First-principles data

## Sc6Li2CdGa3 in Immm, #71
HSE06 results
theoretical band gap Eg: 0.00 eV

## hcp Co in P63/mmc, +2% uniaxial strain along [1-100]
LDA results
V/N: 10.2 Å³/atom
lab value: unstrained Co (P63/mmc): volume = 11.08 Å³/atom (diffraction)

## HfO2 in Pca21, #29, -3% [010] uniaxial strain
r2SCAN results
V/N: 10.8 Å³/atom
lab value: unstrained HfO2 (P21/c): volume = 11.53 Å³/atom (diffraction)

## Sr2TiZrO6 in C2/m
PBEsol results
modulus of rigidity (Hill average): 65.34 GPa
VRH-averaged elastic modulus E: 173.8 GPa
ν_VRH: 0.330
longitudinal sound velocity vl (polycrystalline): 6.929 km s⁻¹
vt (polycrystal): 3.493 km s⁻¹

## WRu in Pm-3m, #221, fixed TiRu cell
HSE06 results
remark: doubtful
net magnetic moment μ: 0.68 μB/atom

## RbCdP in P-6m2, #187
PBEsol+D3(BJ) results
ΔHf: -0.32 eV/atom

## In2AlGaNAs3 in Cm, #8
r2SCAN results
ΔHf: -0.37 eV/atom

## Zr4GeC2P in P-6m2, #187
PBEsol results
V/N: 15.8 Å³/atom

## Ba2IrO4 in I4/mmm, #139
rMS-RPBEl results
near-Fermi-level density of states (DOS, window half-width ≈ 0.2 eV): 0.549 states/eV per atom

## Zr2TiCo6Sn3 in Immm, #71
BEEF-vdW results
V/N: 15.2 Å³/atom

## AlB2-type VB2 in P6/mmm
PET-MAD-S 1.6 (machine-learned potential) results
remark: without LO-TO splitting
highest-frequency Γ mode without LO–TO splitting: 896 1/cm

## Al5NPAs3 in Cm, #8
r2SCAN results
ρ_calc: 3.489 g/cm^3
average nearest-neighbor distance: 2.217 Å
cell length a: 12.61 Å
lattice parameter b: 3.809 Å
lattice constant c: 9.314 Å
∠(a, c) of the conventional cell: 120.6 deg

## Be3ZnSe3Te in Pm
evGW0@r2SCAN results
theoretical minimum direct band gap: 3.296 eV

## Mg2GeZn2O5 in R3m, #160
MACE-MPA-0 (machine-learned potential) results
V/N: 13.1 Å³/atom

## BaLu2Se4 in Fd-3m, #227
MACE-MPA-0 (machine-learned potential) results
V/N: 33.1 Å³/atom
lab value: BaLu2Se4 (Pnma): volume = 27.54 Å³/atom (293 K, diffraction)

## Ta2CoAl3 in R-3m, #166, +1% [11-20] uniaxial strain
PBEsol results
remark: without LO-TO splitting
highest-frequency Γ mode without LO–TO splitting: 544 1/cm

## BaTiF6 in R-3m, #166, -1.2% [11-20] uniaxial strain
r2SCAN results
theoretical minimum direct band gap: 5.155 eV

## WSi in P213, #198
r2SCAN results
intrinsic resistivity at 300 K: 82.6 μΩ cm

## LaAu2AgZn2 in P-3m1, #164
PBEsol results
incompressibility: 97 GPa

## WMoCuAl9 in P312, #149
MS0 results
V/N: 14.9 Å³/atom

## Cs2NaInH6 in Fm-3m, #225, pressurized to 3 GPa
PBEsol+D3(BJ)-ATM results
V/N: 14.5 Å³/atom

## Zn2HgSe2Te in Cm, #8
MACE-MPA-0 (machine-learned potential) results
V/N: 27.9 Å³/atom

## CaIn2S4 in Cccm, #66, fixed CaGa2S4 cell
DD-RSH-CAM results
theoretical minimum direct band gap: 3.495 eV
lab value: unstrained CaIn2S4 (Fd-3m): optical gap = 2.03 eV (powder, direct, hydrothermal microspheres, UV-Vis DRS Tauc plot)

## Li2O in P42/mnm
PBEsol+D3(BJ) results
V/N: 9.0 Å³/atom
lab value: Li2O (Fm-3m): volume = 8.23 Å³/atom (diffraction)

## ordered Mg0.5Zn0.5Sr in Fm-3m, #225
HISS results
near-Fermi-level density of states (DOS, window half-width ≈ 0.2 eV): 0.679 states/eV per atom
average Fermi velocity: 6.328 10⁵ m/s
modulus of rigidity (Hill average): 13.98 GPa
VRH-averaged elastic modulus E: 34.24 GPa
stiffness matrix element C11: 33.57 GPa
stiffness matrix element C12: 14.30 GPa

## K2Cd2OSe2 in C2/m, #12
GW (G0W0 from r2SCAN) results
theoretical band gap Eg: 2.61 eV

## MgRhPtAl in F-43m, #216
OFR2 results
ΔHf: -0.89 eV/atom

## Ni3Cu in I4/mmm
EAM (force field) results
remark: without LO-TO splitting
highest-frequency Γ mode without LO–TO splitting: 311 1/cm

## LiIrBi2O6 in R3, #146
LDA results
ΔHf: -1.51 eV/atom

## AgGeP in R3m, #160, fixed AuGeP cell
PET-OMAD-S (machine-learned potential) results
remark: without LO-TO splitting
highest-frequency Γ mode without LO–TO splitting: 435 1/cm

## white tin (Sn), +0.5% [100] uniaxial strain
SevenNet-l3i5 (machine-learned potential) results
E(ε) − E(0): 0.109 meV per atom
applied uniaxial stress (σ > 0 for tension): 0.245 GPa

## wolframite-type MgWO4 in P2/c, -1% biaxial strain in the (001) plane
PET-OMAD-S (machine-learned potential) results
E(ε) − E(0): 1.750 meV per atom
average in-plane stress (tensile positive): -2.583 GPa